Computed values

At the PBEsol level, TaCrN2 (space group Imm2) (on the lattice of TaNbN2) shows a magnetization M of 0.2 Bohr magnetons per atom.

According to SevenNet-0+D3(BJ) (machine-learned potential), CaPbSn2O6 (space group P4/mmm) has a formation energy from the elements of -1.9 eV per atom.

At the HSE06 level, BiHf2NaO6 (space group P4/mmm) shows a calculated E_g of 3.4 eV.

According to LDA, Mn2BiCl (space group P-6m2) has a calculated E_g of 0.2 eV.

According to PBEsol+SOC, an isolated sheet of S8SnTi2Zr has a calculated E_g of 0.3 eV.

According to PBEsol, HHg2 (space group P-3m1) has a density of states within about 0.2 eV of the Fermi energy of 0.238 states/eV per atom and a mean Fermi speed of 11.16 10⁵ m/s.

At the PBE level, InN (space group F-43m) (-2.4% biaxial strain in the (001) plane, other dimensions held) (remark: without LO-TO splitting) shows a highest phonon wavenumber at q = 0 (without LO–TO splitting) of 477 cm⁻¹. Measurements on InN (F-43m) find a highest zone-centre phonon of 457 cm⁻¹ (film, Raman scattering).

At the vdW-DF-cx level, AlN5Sc2Y2 (space group Cm) shows a calculated minimum direct band gap of 0.844 eV.

According to PBEsol, N11Si6Y3 (space group P4bm) (-1% biaxial strain parallel to (001)) has a (001) out-of-plane strain of 0.341 %.

According to r2SCAN, alpha-MgO4S (-2.25% strain applied along the [010] axis) has an electron effective mass m* of 0.49 m₀.

At the SevenNet-0 (machine-learned potential) level, Cu3Mn3PSb2 (space group P3m1) shows an average volume per atom of 18 Å³/atom.

According to rVV10, O4SSn (space group Pnma) has a maximum first-shell O–neighbour separation r_max of 1.517 angstrom.